Computed values

With rev-vdW-DF2, we obtain for rhombohedral HfZrVSe$_6$ (R3) a power reflection coefficient at 589 nm of 34.82 %, an index of refraction at 589 nm of 2.725, a k at 589 nm of 1.687, an index of refraction at 193 nm of 1.865 and a k at 193 nm of 1.595.

With DFT (PBEsol), we obtain for tetragonal Ba$_2$LaSbO$_6$ (P4/mmm) a ΔE$_f$ of -2.49 eV atom⁻¹.

With DFT-LDA, we obtain for monoclinic Se (P2$_1$) (remark: doubtful) a volume per atom of 24.2 Å^3/atom. When Se (P21/c) is measured, the volume is 28.47 Å³/atom (173 K, diffraction).

With hybrid DFT (HSE06), we obtain for inverse spinel NiGa$_2$O$_4$ (Imma) a strong-absorption onset (α = 10 μm⁻¹) of 4.280 eV, a power reflection coefficient at 589 nm of 11.91 %, an index of refraction at 589 nm of 2.054, a k at 589 nm of 0.000, an index of refraction at 193 nm of 2.680 and a k at 193 nm of 0.516.

Calculations on L10 NiFe with PET-OMat-S (machine-learned potential) yield a volume per atom of 11.2 Å^3/atom. When it is measured, the volume is 11.49 Å³/atom (diffraction).

Calculations on MgHg2S3 (Cc) with DFT (PBEsol) yield a volume per atom of 24.4 Å^3/atom.

With r²SCAN+D3(BJ), we obtain for monoclinic C$_{26}$H$_{12}$F$_2$N$_2$O$_4$ (P2$_1$/c) (at a pressure of 0.5 GPa) a volume per atom of 9.7 Å^3/atom. As measured, C26H12F2N2O4 (P21/c) at ambient pressure has a volume of 10.64 Å³/atom (295 K, diffraction).

With DFT-LDA, we obtain for RbZnCrF6 (P312) a net magnetic moment μ of 0.33 μ_B/atom.

With SevenNet-0 (machine-learned potential), we obtain for KLiNb2Se6 (R3) a shear modulus (VRH average) of 6.23 GPa, a Young's modulus (Voigt–Reuss–Hill average) of 16.47 GPa, an elastic stiffness coefficient c$_{11}$ of 33.03 GPa, an elastic stiffness coefficient c$_{12}$ of 12.94 GPa, an elastic stiffness coefficient c$_{13}$ of 7.60 GPa and an elastic stiffness coefficient c$_{33}$ of 21.14 GPa.

With SOGGA, we obtain for cubic Zr$_3$Ir (Pm$\bar{3}$n) (same cell size and shape as Nb$_3$Ir) a density of states within about 0.2 eV of the Fermi energy of 0.954 states/eV per atom.

With DFT (r2SCAN), we obtain for pyrochlore Bi$_2$Sn$_2$O$_7$ (+2% axial strain in the [110] direction) a crystallographic density D$_x$ of 8.400 g/cm3, an average nearest-neighbor distance ⟨d$_{NN}$⟩ of 2.132 angstrom, a distance from tin to the closest atom in its first coordination shell of 2.058 angstrom, a longest Sn–X distance (X = first-shell neighbor) of 2.099 angstrom and a mean transverse strain ε$_{trans}$ of -0.591 %.

With DFT (PBEsol), we obtain for Ba2CaTaO6 (C2/m) (-1% biaxial strain in the (001) plane) a volume per atom of 14.9 Å^3/atom.